Simulation summary

## CdAl₂O₄ [P2₁/m], biaxially strained by -1% in the (001) plane
r2SCAN results
a-axis length: 5.512 angstrom
b-axis lattice constant: 3.677 angstrom
lattice constant c: 7.107 angstrom
mass density: 5.420 g/cm^3
average nearest-neighbor distance ⟨d_NN⟩: 1.932 angstrom
smallest first-neighbour distance of cadmium: 2.292 angstrom

## Mo₄Rh₈Co₃Ni [Cm], biaxially strained by +1% in the (010) plane
PBEsol results
a-axis length: 10.75 angstrom
b-axis lattice constant: 8.396 angstrom
lattice constant c: 5.413 angstrom
mass density: 11.33 g/cm^3
average nearest-neighbor distance ⟨d_NN⟩: 2.594 angstrom
smallest first-neighbour distance of molybdenum: 2.576 angstrom

## V₃Mo₂ [R-3m]
r2SCAN results
a-axis length: 4.246 angstrom
lattice constant c: 13.62 angstrom
mass density: 8.078 g/cm^3
average nearest-neighbor distance ⟨d_NN⟩: 2.599 angstrom
smallest first-neighbour distance of vanadium: 2.593 angstrom
largest V–ligand distance in the first coordination shell: 3.056 angstrom

## ZnS [P3m1]
r2SCAN results
a-axis length: 3.810 angstrom
lattice constant c: 62.25 angstrom
mass density: 4.134 g/cm^3
average nearest-neighbor distance ⟨d_NN⟩: 2.333 angstrom
measured: a = 3.82, c = 62.6 Å (diffraction); ZnS (phase not stated): density 4 g/cm³

## orthorhombic LaTiO₃ [Pnma]
r2SCAN results
a-axis length: 5.611 angstrom
b-axis lattice constant: 7.892 angstrom
lattice constant c: 5.562 angstrom
mass density: 6.332 g/cm^3
average nearest-neighbor distance ⟨d_NN⟩: 2.102 angstrom
smallest first-neighbour distance of lanthanum: 2.471 angstrom
measured: a = 5.612 Å (polycrystal, powder diffraction, on the paper's own axes)

## NbVN₂ [Pmm2], uniaxial [010] strain of +1.5%
r2SCAN results
a-axis length: 2.765 angstrom
b-axis lattice constant: 2.903 angstrom
lattice constant c: 4.901 angstrom
mass density: 7.254 g/cm^3
average nearest-neighbor distance ⟨d_NN⟩: 2.132 angstrom
smallest first-neighbour distance of nitrogen: 2.105 angstrom

## 4H-SnS₂ [P6₃mc], at 4 gigapascals
r2SCAN+D3(BJ) results
a-axis length: 3.609 angstrom
lattice constant c: 11.12 angstrom
mass density: 4.839 g/cm^3
average nearest-neighbor distance ⟨d_NN⟩: 2.544 angstrom
smallest first-neighbour distance of tin: 2.543 angstrom
largest Sn–ligand distance in the first coordination shell: 2.546 angstrom
measured: SnS2 (berndtite-4H, P63mc) at ambient pressure: a = 3.65, c = 11.8 Å; SnS2 (α) at ambient pressure: density 4.5 g/cm³

## In2GaSb3 [C2/m]
PBEsol results
a-axis length: 6.229 angstrom
b-axis lattice constant: 5.907 angstrom
lattice constant c: 16.81 angstrom
mass density: 7.141 g/cm^3
average nearest-neighbor distance ⟨d_NN⟩: 2.929 angstrom
interaxial angle β in the conventional cell: 90.81 °

## TaSn₃S₂Se₆ [P3m1]
r2SCAN+D3(BJ) results
a-axis length: 3.708 angstrom
lattice constant c: 24.65 angstrom
mass density: 6.084 g/cm^3
average nearest-neighbor distance ⟨d_NN⟩: 2.636 angstrom
smallest first-neighbour distance of tin: 2.588 angstrom
largest Sn–ligand distance in the first coordination shell: 2.682 angstrom

## CaIrPb₂ [Cmcm], biaxially strained by +1% in the (001) plane
r2SCAN results
a-axis length: 4.427 angstrom
b-axis lattice constant: 11.17 angstrom
lattice constant c: 7.900 angstrom
mass density: 10.99 g/cm^3
average nearest-neighbor distance ⟨d_NN⟩: 2.912 angstrom
smallest first-neighbour distance of iridium: 2.841 angstrom

## YLuCl₂Br₄ [C2]
HSE06+D3 results
a-axis length: 7.097 angstrom
b-axis lattice constant: 11.96 angstrom
lattice constant c: 6.972 angstrom
mass density: 3.886 g/cm^3
average nearest-neighbor distance ⟨d_NN⟩: 2.685 angstrom
interaxial angle β in the conventional cell: 109.0 °

## RbFeO₆I [P312], at 5 gigapascals
HSE06 results
remark: doubtful: two programs disagree under PBEsol
a-axis length: 4.950 angstrom